Computed values

Compound; Space group; Method; Volume [Å³ per atom]; measured
InHgCuTe3; Cm, monoclinic; HSE06+D3; 30.4; -
rocksalt rubidium bromide; Fm-3m, cubic; r²SCAN; 41.5; volume = 40.65 Å³/atom (diffraction)